First-principles data

orthorhombic calcium chloride (Pnnm, no. 58) was studied in RPBE, where its V/N equals 30.9 Å³ per atom. Experiment gives it a volume of 28.09 Å³/atom (diffraction).
cubic pyrochlore Cd2Re2O7 was studied in HSE06+D3, where its V/N equals 11.9 Å³ per atom. In experiments on it, the volume is 12.13 Å³/atom (diffraction).